| Formula | Case | experimental value | Method | Cell volume per atom [Å³ per atom] |
|---|---|---|---|---|
| anatase HfO₂ | +1% uniaxial strain along [001] | unstrained HfO2 (P21/c): volume 11.53 Å³/atom (diffraction) | DFT-PBEsol | 14 |